{"formula": "rock-salt ZnO", "sg": "Fm-3m", "case": "+4.5% biaxial strain in the (001) plane", "experiment": "unstrained ZnO (P63mc): volume = 11.80 Å³/atom (diffraction)", "xc": "PET-OMAD-S (machine-learned potential)", "V/N [Å³/atom]": 10}
{"formula": "InAlPAs", "sg": "R3m", "case": "-1% biaxial strain in the (0001) plane", "xc": "DFT-LDA", "V/N [Å³/atom]": 23}
{"formula": "monoclinic TaNb2PO10", "sg": "Pm, no. 6", "xc": "DFT (PBE)", "V/N [Å³/atom]": 16}
{"formula": "trigonal MgZn5S4Te2", "sg": "P3m1, no. 156", "case": "biaxial ε∥ = +4.5%, (0001) plane", "xc": "DFT (PBEsol)", "V/N [Å³/atom]": 24}
{"formula": "hexagonal HfZr", "sg": "P-6m2, no. 187", "xc": "DFT-LDA", "V/N [Å³/atom]": 21}
{"formula": "cubic NbO", "sg": "Pm-3m, no. 221", "case": "biaxial ε∥ = +1%, (001) plane", "experiment": "unstrained NbO (Pm-3m): volume = 12.44 Å³/atom (diffraction)", "xc": "DFT (PBE)", "V/N [Å³/atom]": 13}
{"formula": "In2BAl3N6", "sg": "Cm", "xc": "DFT-LDA", "V/N [Å³/atom]": 11}
{"formula": "HgMnSeTe", "sg": "P3m1", "xc": "PW91+U", "V/N [Å³/atom]": 32}
{"formula": "tetragonal GdYN2", "sg": "P4/mmm, no. 123", "xc": "DFT (PBEsol)", "V/N [Å³/atom]": 15}
{"formula": "trigonal GaBNP", "sg": "P3m1, no. 156", "case": "at a pressure of 1 GPa", "xc": "DFT-LDA", "V/N [Å³/atom]": 13}
{"formula": "trigonal Sc2BN3", "sg": "P-3m1, no. 164", "xc": "DFT (PBEsol)", "V/N [Å³/atom]": 9}
{"formula": "face-centered cubic Nb", "experiment": "Nb (Im-3m): volume = 18.07 Å³/atom (diffraction)", "xc": "DFT (PBEsol)", "V/N [Å³/atom]": 18}